r2SCAN gives EuPd3 (Pm-3m) a volume of 17.9 Å³ per atom.
r2SCAN predicts that N<sub>2</sub>NiTi (I4<sub>1</sub>/amd) has a volume of 9.2 Å³ per atom.
r2SCAN predicts that Cs3Mo6Se7 (Amm2) has a volume of 32.6 Å³ per atom.
PBE gives CaO<sub>3</sub>Se (P2<sub>1</sub>/c) a volume of 15.2 Å³ per atom.
r2SCAN gives CrPZr (P-62m) a volume of 15.3 Å³ per atom.
PBE gives CaK<sub>4</sub>O<sub>12</sub>U<sub>3</sub> (Im-3m) a volume of 16.3 Å³ per atom. In the lab, it shows a volume of 15.76 Å³/atom (diffraction).
r2SCAN+rVV10 gives MgZr(PO<sub>4</sub>)<sub>2</sub>·4H<sub>2</sub>O (P-1) a volume of 9.6 Å³ per atom. In experiments on MgZr(PO4)2·4H2O (P-1), the volume is 9.85 Å³/atom (diffraction).
r2SCAN gives Al<sub>2</sub>CoNi<sub>2</sub>Zn (P4/mmm) a volume of 11.5 Å³ per atom.
r2SCAN gives tetragonal KN<sub>3</sub> (I4/mcm) a volume of 16.3 Å³ per atom. When it is measured, the volume is 16.62 Å³/atom (diffraction).
r2SCAN predicts that CuLa<sub>5</sub>S<sub>4</sub> (Cm) has a volume of 25.9 Å³ per atom.
rev-vdW-DF2 predicts that Ag<sub>3</sub>Ba<sub>2</sub>Br<sub>2</sub>O<sub>4</sub> (I4/mmm) has a volume of 22.2 Å³ per atom.
r2SCAN predicts that CeRuSi (P4/nmm) has a volume of 20.4 Å³ per atom. Measurements on it find a volume of 20.24 Å³/atom (diffraction).